{"compound": "CsRh3O6", "space_group": "C2/m", "method": "r2SCAN", "volume [Å³/atom]": 13.7}
{"compound": "CaSn2Te3", "space_group": "P4/mmm", "method": "r2SCAN", "volume [Å³/atom]": 32.6}
{"compound": "Li2Sc3Zr5N9", "space_group": "Pm", "method": "r2SCAN", "volume [Å³/atom]": 11.3}
{"compound": "AgAl5S8", "space_group": "F-43m", "method": "r²SCAN+rVV10", "volume [Å³/atom]": 18.4}
{"compound": "CsLa4Al2Si8", "space_group": "P-3m1", "method": "r2SCAN", "volume [Å³/atom]": 24.1}
{"compound": "B1 GaN", "method": "r2SCAN", "volume [Å³/atom]": 9.4, "measured": "GaN (P63mc): volume 11.52 Å³/atom (diffraction)"}
{"compound": "K2GeO3", "space_group": "Cmc2_1", "method": "HSE06", "volume [Å³/atom]": 18.3}
{"compound": "Lu14Si14O47", "space_group": "Cm", "method": "r2SCAN", "volume [Å³/atom]": 12.8}
{"compound": "Zr3AsN3", "space_group": "C2/m", "method": "r2SCAN", "volume [Å³/atom]": 16.2}
{"compound": "Sc5Ir4Ga", "space_group": "P4/m", "method": "r2SCAN", "volume [Å³/atom]": 16.9}
{"compound": "TlV3S6", "space_group": "Cm", "method": "r2SCAN", "volume [Å³/atom]": 22.7}
{"compound": "VO2F", "space_group": "P2_1/c", "method": "r²SCAN+rVV10", "volume [Å³/atom]": 12.6}
{"compound": "Li2Zr6Ta3C6O6", "space_group": "C2/m", "method": "r2SCAN", "volume [Å³/atom]": 12.0}
{"compound": "rutile MoO2", "method": "r²SCAN+U", "volume [Å³/atom]": 11.6, "measured": "volume 11.02 Å³/atom (diffraction)"}
{"compound": "Li12Mg3Hf2Zr7N18", "space_group": "Cm", "method": "r2SCAN", "volume [Å³/atom]": 10.9}
{"compound": "Sr15Mg16Si16", "space_group": "I4mm", "method": "r2SCAN", "volume [Å³/atom]": 26.2}
{"compound": "Ni2TiRe2TeO14", "space_group": "P3", "method": "r²SCAN+U+rVV10", "volume [Å³/atom]": 12.9}
{"compound": "Th2GeO2S", "space_group": "P4/nmm", "method": "r2SCAN", "volume [Å³/atom]": 19.0}
{"compound": "LiLa2AgO4", "space_group": "P4/mmm", "method": "r²SCANh", "volume [Å³/atom]": 14.9}
{"compound": "K8Zn4Ge4O15(O2)", "space_group": "P2_1", "method": "r2SCAN", "volume [Å³/atom]": 15.1}
{"compound": "KTi5O4", "space_group": "P6_3mc", "method": "r²SCAN+rVV10", "volume [Å³/atom]": 12.0}
{"compound": "KTaW6S14", "space_group": "P-6", "method": "r²SCAN+rVV10", "volume [Å³/atom]": 22.8}
{"compound": "D023-ZrGa3", "method": "revTPSS", "volume [Å³/atom]": 16.7}
{"compound": "FrRbS", "space_group": "Pnma", "method": "rev-vdW-DF2", "volume [Å³/atom]": 37.7}